When CaV2O6 (space group C2/m, #12) (structure from r2SCAN relaxation) is calculated with HSE06 with spin-orbit coupling, the calculated least direct gap is 4.53 eV.
We ran G₀W₀@r²SCAN on Na2ZnGe2Se6 (space group I4/mcm, #140) (geometry from r2SCAN plus rVV10 nonlocal correlation) and found that its calculated least direct gap is 2.97 eV.
When AlO(OH) (space group Pmn2_1, #31) is calculated with PBE, the calculated least direct gap is 5.65 eV.
When CsInCl3 (space group I4/m, #87) (geometry from r2SCAN plus rVV10 nonlocal correlation) is calculated with an optimally tuned hybrid with spin-orbit coupling, the calculated least direct gap is 3.79 eV. In the lab, it shows an optical gap of 3.0 eV (charge-ordered distorted double perovskite, 300 K, optical absorbance).
When orthopyroxene-type MnGeO3 is calculated with vdW-DF-cx, the calculated least direct gap is 0.40 eV.
When Ba6BiB3S12 (space group P2_1/c, #14) is calculated with SCAN, the calculated least direct gap is 2.89 eV.
We ran rVV10 on CdI2-type CoBr2 and found that its calculated least direct gap is 0.46 eV. Experiment gives CoBr2 (P-3m1) a band gap of 3.0 eV (film, 1 layer, scanning tunnelling spectroscopy).
When LiCu3TiS4 (space group P-43m, #215) (structure from r2SCAN relaxation) is calculated with mTASK, the calculated least direct gap is 2.36 eV.
We ran HSE06 on wurtzite InN (space group P63mc) and found that its calculated least direct gap is 0.72 eV. In the lab, it shows a band gap of 0.7 eV (photoluminescence).
When monoclinic GaTe (space group C2/m, #12) (geometry from r2SCAN plus rVV10 nonlocal correlation) is calculated with QSGW, the calculated least direct gap is 2.23 eV. In the lab, it shows a band gap of 1.66 eV (298 K).
We ran revPBE+D3 on MnWO4 (space group P2/c) (remark: D3 may have made this false) and found that its calculated least direct gap is 1.44 eV.
We ran r²SCAN+D3 on alpha-GeS (remark: D3 may have made this false) and found that its calculated least direct gap is 1.36 eV. Experimentally, it has a smallest direct gap of 1.6 eV (single crystal, room-temperature absorption).
We ran HSE06+D3 on zinc-blende AlP (space group F-43m, #216) and found that its calculated least direct gap is 4.45 eV. Experimentally, AlP (F-43m) has a smallest direct gap of 3.62 eV.
When La4FeSb2Se10 (space group Pbcm, #57) is calculated with PBE0, the calculated least direct gap is 2.49 eV.
When Li2WO3(TeO3) (space group P2_1/c, #14) is calculated with AM05, the calculated least direct gap is 3.48 eV.
When spherocobaltite (CoCO3) is calculated with vdW-DF-cx, the calculated least direct gap is 0.39 eV.
When orthorhombic Ta3N5 is calculated with revTPSS, the calculated least direct gap is 1.48 eV.
When CaI2 (space group P-3m1, #164) (geometry from r2SCAN plus rVV10 nonlocal correlation) is calculated with QSGW with the vertex, the calculated least direct gap is 6.41 eV.
We ran HSE06 on Pb7Bi4Se13 (space group C2/m, #12) and found that its calculated least direct gap is 1.05 eV. Experimentally, it has a band gap of 0.29 eV (monoclinic).
When tetragonal CsAuI3 perovskite (geometry from r2SCAN plus rVV10 nonlocal correlation) is calculated with PBE0, the calculated least direct gap is 1.31 eV. As measured, it has an optical gap of 1.31 eV (distorted perovskite, optical reflectivity).
We ran r2SCAN on KAg11V4O16 (space group Pbca, #61) and found that its calculated least direct gap is 1.17 eV.
When Hg3AsS4Br (space group P6_3mc, #186) is calculated with revPBE+D3, the calculated least direct gap is 1.68 eV.
We ran LAK on CdSiP2 (space group I-42d) (on the r2SCAN structure) and found that its calculated least direct gap is 1.93 eV. In experiments on CdSiP2 (I-42d), the smallest direct gap is 2.71 eV (300 K, reflectance spectra).
When Sr2ZnSn2OS6 (space group P-421m) (on the r2SCAN structure) is calculated with DD-r²SCANH with spin-orbit coupling, the calculated least direct gap is 3.89 eV. Experimentally, it has a band gap of 3.52 eV (tetragonal).
We ran HSE06 on Cs2Hg3I8 (space group Cm) (remark: it relaxed far from the starting structure) and found that its calculated least direct gap is 2.83 eV.
We ran B3LYP on yellow InCl (geometry from r2SCAN plus rVV10 nonlocal correlation) (remark: it relaxed far from the starting structure) and found that its calculated least direct gap is 3.19 eV.
We ran HISS on Ba2BiInS5 (space group Cmc2_1, #36) (geometry from r2SCAN plus rVV10 nonlocal correlation) and found that its calculated least direct gap is 3.14 eV.
When BaZnOS (space group Cmcm, #63) is calculated with r2SCAN, the calculated least direct gap is 2.97 eV.
We ran r²SCAN0 on rutile SnO2 (space group P42/mnm) and found that its calculated least direct gap is 4.37 eV. Measurements on it find a band gap of 3.7 eV (rutile, 0 K).
We ran HSEsol on spinel CdCr2Se4 (space group Fd-3m, #227) and found that its calculated least direct gap is 1.46 eV. As measured, it has an optical gap of 1.35 eV (spinel, 190 K, optical absorption edge).
We ran PBE+D3 on Na3VB6O13 (space group P2_12_12_1, #19) and found that its calculated least direct gap is 3.43 eV.
When tetragonal CsPb2Br5 (space group I4/mcm, #140) (geometry from r2SCAN plus rVV10 nonlocal correlation) is calculated with G₀W₀@r²SCAN, plus r²SCAN's shift by spin-orbit coupling, the calculated least direct gap is 4.41 eV.